MACE-MPA-0 (machine-learned potential) run on In2GaAlS6 (R3) finished: elastic constant C44 = 11.47 GPa, Poisson's ratio (Hill) = 0.390, longitudinal sound velocity v_l (polycrystalline) = 4.711 km s⁻¹, shear sound speed (polycrystalline) = 1.999 km s⁻¹, θ_D from elastic constants = 246.5 K
DFT (PBEsol) run on ordered Ge0.5Si0.5O2 (Cmmm), (100)-plane biaxial strain: -2% finished: lattice parameter a = 6.108 Å, b-axis lattice constant = 6.007 Å, unit-cell parameter c = 2.729 Å, ρ_calc = 5.463 g/cm^3, mean nearest-neighbor separation = 1.794 Å, minimum first-shell coordination distance d_min of Si = 1.767 Å
DFT (PBEsol) run on MgZnSc4O8 (F-43m), at the lattice parameters of MgZnIn4O8 finished: calculated minimum vertical band gap = 3.317 eV
r2SCAN meta-GGA run on barium titanate (Pm-3m), at the lattice parameters of SrTiO3 (remark: without LO-TO splitting) finished: maximum zone-center phonon frequency (no LO-TO splitting) = 522 cm^-1 [measured: unstrained BaTiO3 (tetragonal perovskite, P4mm): highest zone-centre phonon = 520 cm⁻¹ (powder, 300 K, Raman spectroscopy)]